According to r2SCAN meta-GGA, Ca2ZnGe2O7 (P-42_1m, tetragonal) has an atomic volume of 13.6 Å³ per atom. As measured, Ca2ZnGe2O7 (P-421m) has a volume of 13.66 Å³/atom (diffraction).
According to r2SCAN meta-GGA, the (120) HfGa surface (Pbcm, orthorhombic) has an electron work function of 4.52 eV.
According to r2SCAN meta-GGA, La3PI3 (I4_132, cubic) has an atomic volume of 35.4 Å³ per atom. When it is measured, the volume is 34.27 Å³/atom (diffraction).
According to r²SCAN+rVV10, Ba3Sr4O7 (Immm, orthorhombic) has an elongation of the crystal's equilibrium form of 1.04, a Wulff shape flatness of 1, a proportion of the equilibrium particle surface occupied by the dominant facet type of 67 %, a Wulff-averaged surface energy of 0.61 J/m2, an energy of formation for a particle 5 nanometres in size of -2.809 eV atom⁻¹ and an ECS sphericity of 0.81.
According to RPA, on RPBE's structures, the (001) surface of BaRh2P2 (I4/mmm) has a CO adsorption energy (RPA) of -0.28 eV.
According to r2SCAN meta-GGA, Hf6Ni7Ga16 (Fm-3m, cubic) has a ΔH_f of -0.49 eV atom⁻¹.
According to r2SCAN meta-GGA, Nd3IO7 (C222_1, orthorhombic) (remark: 4f moments left out) has a net magnetic moment μ of 0.00 μB/atom.
At the r²SCAN+D4 level, PrIrBr (P-3m1, trigonal) shows a shear modulus of 16 GPa and an elastic modulus (E) of 42 GPa.